Experimentally, ScAuGe (P63mc) has a volume of 18.34 Å³/atom (diffraction).
Task: estimate the PET-OMAD-S (machine-learned potential) result for ScAuGe (P63mc).
Answer: V/N 18.2 A^3/atom

When MgO (Fm-3m) is measured, the shear modulus is 129 GPa, the Young's modulus is 310 GPa (ceramic, typical value), the C11 is 289 GPa (single crystal, 293 K) and the C12 is 95.1 GPa (rock salt, single crystal, 300 K, Brillouin light scattering with XRD).
Q: What does LDA give for MgO (magnesium oxide)?
A: The m<sub>h</sub>* (harmonic average over directions) is 0.857 m_e, the VRH shear modulus G is 136.2 GPa, the Young's modulus (Voigt–Reuss–Hill average) is 323.3 GPa, the elastic constant C<sub>11</sub> is 325.9 GPa and the elastic constant C<sub>12</sub> is 95.66 GPa.

Task: estimate the LDA result for Li<sub>3</sub>Au (#225) (-3% uniaxial strain along [001]).
Answer: calculated energy gap 0.00 eV

Task: estimate the PBEsol result for Li<sub>8</sub>S<sub>3</sub>O (#221).
Answer: VRH shear modulus G 30.22 GPa, Young's modulus (Voigt–Reuss–Hill average) 74.91 GPa, maximum zone-centre vibrational frequency of the computational cell 575.3 cm-1, Voigt-Reuss-Hill Poisson ratio ν<sub>VRH</sub> 0.239, v<sub>L</sub> (polycrystal) 7.074 km s⁻¹ and isotropic aggregate V<sub>S</sub> 4.142 km s⁻¹